DFT results

We ran r2SCAN meta-GGA on Li2KSbSe2S2 [Fmm2] and found that its ε_s is 8.
When scheelite-type MoCaO4 (under biaxial strain of +1% in the (110) plane) is calculated with r2SCAN meta-GGA, the ε_s is 11. Experiment gives unstrained MoCaO4 (scheelite, tetragonal, I41/a) a static permittivity of 10.79 (ceramic, microwave dielectric measurement).